a (100)-oriented Sc3In2AlN6 surface (C2/m, monoclinic) (14.3 Å thick) was studied in PBEsol, where its ionization potential equals 4.02 eV.
A sheet of Sn2PtS3Se3 (Cm, monoclinic) (1 monolayer) was studied in optB86b-vdW (remark: doubtful), where its ionization potential equals 5.87 eV.
Within PBE+D3, a sheet of ordered Mg0.5Zn0.5Cl2 (C2/m, monoclinic) (1 monolayer) is found to have an ionization potential of 8.01 eV.
The (010) surface of Li4SiGeO6 (Cm) (4.7 Å film) was studied in PBEsol, where its ionization potential equals 5.93 eV.
Within rev-vdW-DF2, a sheet of Sn2AsBr (Pmn21, orthorhombic) (1 monolayer) is found to have an ionization potential of 5.30 eV.
Within PBEsol, a (11-20)-oriented CaCuP surface (P63/mmc, hexagonal) (4.0 Å thick) is found to have an ionization potential of 3.84 eV.
Within LDA, a (11-20)-oriented ordered In0.6Al0.4As surface (R3m, rhombohedral) (4.2 Å thick) is found to have an ionization potential of 5.43 eV.
Within PBEsol, the (010) facet of In2O3 (indium sesquioxide) (Pbcn, orthorhombic) (5.5 Å thick) is found to have an ionization potential of 6.35 eV. As measured, In2O3 (Ia-3) has an ionisation energy of 8.15 eV.
a (11-20)-oriented InAlO3 surface (R3c, rhombohedral) (7.8 Å thick) was studied in PBE, where its ionization potential equals 6.53 eV.
Within PBE, the (010) surface of AlTaO4 (Pbcn) (11.3 Å film) is found to have an ionization potential of 7.04 eV.
The (10-10) facet of GaN (gallium(III) nitride) (11.0 Å thick) was studied in r²SCAN+rVV10, where its ionization potential equals 5.90 eV. In the lab, GaN (P63mc) shows an ionisation energy of 7.5 eV (p-type; sum of electron affinity and band gap).
The (100) facet of CdSiO3 (cadmium metasilicate) (C2/m, monoclinic) (13.5 Å thick) was studied in PBE, where its ionization potential equals 6.96 eV.
Within WC, the (010) facet of sanmartinite (zinc tungstate) (11.4 Å thick) is found to have an ionization potential of 7.22 eV.
a (11-20)-oriented SnGe2S3 surface (P3m1, trigonal) (5.8 Å thick) was studied in LDA, where its ionization potential equals 4.90 eV.
Within HSE06@PBE, a (100)-oriented orthorhombic zinc germanium nitride surface (11.0 Å thick) is found to have an ionization potential of 6.46 eV.
The (100) facet of ScPO4 (scandium orthophosphate) (I-4, tetragonal) (14.3 Å thick) was studied in PBE0, where its ionization potential equals 8.34 eV.
Within r²SCAN, a (100)-oriented Sc4YN5 surface (C2/m, monoclinic) (14.1 Å thick) is found to have an ionization potential of 3.89 eV.
a (010)-oriented In2GaAlN4 surface (Cm, monoclinic) (6.7 Å thick) was studied in PBE, where its ionization potential equals 5.46 eV.
Within PBEsol, a (100)-oriented Ca4AsSbO surface (I4mm, tetragonal) (4.6 Å thick) is found to have an ionization potential of 2.74 eV.
a (010)-oriented ordered CdS0.5Se0.5 surface (Pmc21, orthorhombic) (14.6 Å thick) was studied in PBEsol, where its ionization potential equals 5.69 eV.
Within LDA, a (010)-oriented ordered Sc0.5In0.5N surface (Pmmn, orthorhombic) (9.0 Å thick) is found to have an ionization potential of 4.41 eV.
A sheet of SnGe3S2Se6 was studied in r²SCAN (remark: doubtful), where its ionization potential equals 5.94 eV.
Within PBE+D3(BJ), the (0001) surface of α-quartz SiO2 (P3121) (9.1 Å film) is found to have an ionization potential of 8.36 eV. As measured, SiO2 (amorphous) has an ionisation energy of 9.4 eV.
a (11-20)-oriented PbSnSSe surface (R3m, rhombohedral) (4.2 Å thick) was studied in PBEsol, where its ionization potential equals 4.73 eV.
Within PBE+D3(BJ), a sheet of ordered GaTe0.5Se0.5 (remark: doubtful) is found to have an ionization potential of 5.57 eV.
Within WC, a (110)-oriented beta-magnesium silicide surface (4.5 Å thick) is found to have an ionization potential of 3.81 eV.
A sheet of Hf2ZrS6 (P-31m, trigonal) (1 monolayer) was studied in HSE06@PBE, where its ionization potential equals 6.91 eV.
The (10-10) facet of ZnO (zinc(II) oxide) (5.6 Å thick) was studied in HSE06@PBE, where its ionization potential equals 7.37 eV. In the lab, it shows an ionisation energy of 7.82 eV ((10-10) face).
Within PBE+D3(BJ), the (10-10) facet of AlN (aluminum nitride) (8.1 Å thick) is found to have an ionization potential of 5.62 eV. When AlN (P63mc) is measured, the ionisation energy is 9.5 eV (air-exposed epitaxial film, unchanged after sputter and anneal, synchrotron ARUPS).
The (10-10) surface of AgRhO2 (P63/mmc) (7.9 Å film) was studied in PW91, where its ionization potential equals 4.69 eV.
Within PBEsol, the (001) surface of GeSiO4 (P21/c) (9.4 Å film) is found to have an ionization potential of 7.12 eV.
Within r²SCAN+rVV10, the (001) surface of diamond-cubic Ge (Fd-3m) (10.0 Å film, hydrogen-capped) is found to have an ionization potential of 4.87 eV.